Simulation summary

[PBEsol] NaGaGeS₄ (I4̄, No. 82): atomic volume = 23.8 Å³ per atom
[PET-OMat-S (machine-learned potential)] alpha-zinc diphosphide (P4₃2₁2, No. 96), +3% (001) biaxial strain: atomic volume = 21.0 Å³ per atom; vs lab value: unstrained ZnP2 (P43212): volume 19.82 Å³/atom (diffraction)
[vdW-DF-cx] V2MoAu (P4/mmm): atomic volume = 14.7 Å³ per atom
[HSE06] Zr₄TiZn (P4/mmm, No. 123): atomic volume = 20.9 Å³ per atom
[HSE12+SOC] MgYCuAs₂ (Cm, No. 8): atomic volume = 20.7 Å³ per atom
[PBEsol] CsBeBrCl₂ (Cc, No. 9), -2.4% uniaxial strain parallel to [100]: atomic volume = 30.7 Å³ per atom
[r2SCAN] Mo₂GaC MAX phase (P6₃/mmc, No. 194): atomic volume = 13.2 Å³ per atom
[vdW-DF-cx] rock-salt cadmium selenide: atomic volume = 23.0 Å³ per atom; vs lab value: CdSe (P63mc): volume 28.05 Å³/atom (diffraction)
[LDA] PdCu₂ (I4/mmm, No. 139): atomic volume = 12.0 Å³ per atom
[HSEsol] ZnRuGa (Cmcm, No. 63): atomic volume = 13.6 Å³ per atom
[PBEsol] KCd₂InTe₄ (I4̄2m, No. 121): atomic volume = 38.1 Å³ per atom
[PBEsol] Mg₂ZnBe₃As₃H₃ (R3, No. 146): atomic volume = 12.7 Å³ per atom
[PET-MAD-S 1.6 (machine-learned potential)] Mg₄CuGa (I422, No. 97), -3% (100) biaxial strain: atomic volume = 18.3 Å³ per atom
[LDA] MgHgF₄ (P4/mmm, No. 123): atomic volume = 11.6 Å³ per atom
[PBEsol] wurtzite aluminum arsenide (P6₃mc, No. 186): atomic volume = 22.9 Å³ per atom; vs lab value: AlAs (F-43m): volume 22.67 Å³/atom (diffraction)
[PBEsol] Y₂Ir₃Ga (R3̄m, No. 166): atomic volume = 17.5 Å³ per atom